DFT results

Task: estimate the TASK result for MgB2GeO6 (R-3) (+1.5% biaxial strain in the (11-20) plane).
Answer: calculated band gap 6.10 eV

Task: estimate the r2SCAN result for orthorhombic In$_{2}$Al$_{2}$P$_{3}$Bi (Amm2, no. 38).
Answer: volume 25.6 Å³/atom

Q: What does PET-MAD-S 1.6 (machine-learned potential) give for orthorhombic MgCd$_{3}$SeTe$_{3}$ (Pmm2, no. 25) (+1% uniaxial strain along [010])?
A: The volume is 33.1 Å³/atom.

Task: estimate the AM05 result for rhombohedral In$_{4}$GaP$_{3}$As$_{2}$ (R3m, no. 160) (remark: doubtful: it includes the strain energy of another functional's geometry).
Answer: energy of formation -0.21 eV/atom

Q: What does PET-MAD-S 1.6 (machine-learned potential) give for nine-layer rhombohedral BaRuO$_{3}$?
A: The volume is 13.7 Å³/atom.
Measurements on it find a volume of 13.78 Å³/atom (diffraction).

Q: What does PET-OMat-S (machine-learned potential) give for AgCuZn4 (C2/m)?
A: The shear modulus (Hill average) is 18.19 GPa, the Young's modulus (Hill average) is 51.18 GPa, the Poisson's ratio (Hill average) is 0.406, the longitudinal speed of sound in a polycrystal is 3.756 km/s, the transverse speed of sound in a polycrystal is 1.491 km/s and the elastic Debye temperature is 205.6 K.

Q: What does PET-OMAD-S (machine-learned potential) give for trigonal Al$_{4}$N$_{3}$P (P3m1, no. 156) (at 3 GPa) (remark: without LO-TO splitting)?
A: The top optical phonon is 768 cm-1.

Task: estimate the r2SCAN result for Ni2SeO (Fmmm).
Answer: mean distance from Se to its 4 nearest neighbours 2.203 Å

Task: estimate the TM result for monoclinic Sr$_{2}$AgAuO$_{4}$ (C2/m, no. 12).
Answer: volume 15.6 Å³/atom

Q: What does SOGGA11 give for rhombohedral Ti$_{3}$S$_{3}$Se$_{2}$Te (R3, no. 146) (at 1 GPa)?
A: The density of states within about 0.2 eV of the Fermi level is 0.317 states/eV per atom.

Q: What does PBEsol give for cubic Y$_{2}$CuIn (Fm-3m, no. 225) (remark: doubtful: two programs disagree under PBEsol)?
A: The mean Grüneisen parameter at 300 K is 1.881.

Task: estimate the r2SCAN result for tetragonal Pd$_{5}$SnGe (P4/mmm, no. 123).
Answer: phonon-limited resistivity at 300 K 12.3 μΩ cm

Task: estimate the Hartree-Fock result for trigonal Ba$_{2}$Zn$_{2}$O$_{2}$SeTe (P3m1, no. 156).
Answer: calculated band gap 7.82 eV

Task: estimate the r2SCAN result for tetragonal SrGaN (P4/nmm, no. 129) (-3% uniaxial strain along [100], other dimensions held).
Answer: calculated band gap 0.00 eV

Task: estimate the r2SCAN result for hexagonal LiZnAs (P6$_{3}$mc, no. 186).
Answer: density 4.919 g/cm³, mean distance to the nearest neighbour 2.560 Å, lattice constant a 4.136 Å, lattice constant c 6.710 Å and mean distance from the Zn site to its 7 nearest neighbours 2.634 Å
As measured, LiZnAs (zincblende, F-43m) has a density of 4.58 g/cm³.

Task: estimate the r2SCAN result for RuCuGa2 (P4/mmm) (on the lattice of RuIrGa2).
Answer: resistivity times mean free path, ρλ (in the basal plane) 8.670 10⁻¹⁶ Ω m² and resistivity times mean free path, ρλ (along c) 12.34 10⁻¹⁶ Ω m²

Task: estimate the LDA result for MgAgAs-type ErPtSb.
Answer: net moment 0.94 μB/atom

Q: What does HSE06 give for tetragonal Sc$_{3}$Al (I4/mmm, no. 139) (on the lattice of Sc3Ga)?
A: The density of states within about 0.2 eV of the Fermi level is 0.413 states/eV per atom and the mean Fermi velocity is 3.237 10⁵ m/s.

Task: estimate the BEEF-vdW result for trigonal Cd$_{6}$Zn$_{2}$SSe$_{7}$ (P3m1, no. 156) (+3% biaxial strain in the (0001) plane).
Answer: energy relative to the unstrained cell 10.89 meV/atom and mean in-plane stress, positive in tension 2.131 GPa

Q: What does optPBE-vdW give for tetragonal HfLi (P4/nmm, no. 129) (remark: doubtful)?
A: The mean Fermi velocity is 3.615 10⁵ m/s.

Q: What does PET-OMat-S (machine-learned potential) give for NiCuPb2 (P-3m1)?
A: The shear modulus (Hill average) is 26.43 GPa, the Young's modulus (Hill average) is 70.96 GPa, the elastic constant C11 is 101.1 GPa, the elastic constant C12 is 63.90 GPa, the elastic constant C13 is 56.98 GPa and the elastic constant C33 is 117.7 GPa.

Q: What does WC give for tetragonal PtPd$_{2}$Au (P4/mmm, no. 123)?
A: The density of states within about 0.2 eV of the Fermi level is 1.246 states/eV per atom and the mean Fermi velocity is 3.248 10⁵ m/s.

Q: What does MACE-MPA-0 (machine-learned potential) give for monoclinic Al$_{6}$SbAs$_{5}$ (Cm, no. 8)?
A: The volume is 24.8 Å³/atom.

Task: estimate the PBEsol result for orthorhombic InGaAl3As5 (Imm2, no. 44).
Answer: volume 23.8 Å³/atom